At the DFT-r2SCAN level, rock-salt yttrium monotelluride shows a V/N of 29 Å³/atom. In the lab, it shows a volume of 28.57 Å³/atom (diffraction).

At the HSEsol level, Cu₈Mg₄Ge₄Te₁₅Se [Cm] shows a V/N of 27 Å³/atom.

At the DFT-r2SCAN level, La₂PdCu₅ [P2₁/m] shows a V/N of 18 Å³/atom.

According to DFT-r2SCAN, Mg3RuO6 [R-3] has a V/N of 11 Å³/atom.

At the DFT-r2SCAN level, Al48Ge11SiO96 [C2/m] shows a V/N of 10 Å³/atom.

At the DFT-r2SCAN level, ScTa₃O₉ [C2/c] shows a V/N of 18 Å³/atom.

At the r²SCAN+rVV10 level, GdMgIn [P-62m] shows a V/N of 26 Å³/atom.

According to DFT-HSE06, Bi4Si3O12 [I-43d] has a V/N of 15 Å³/atom. Measurements on Bi4Si3O12 (I-43d) find a volume of 14.32 Å³/atom (diffraction).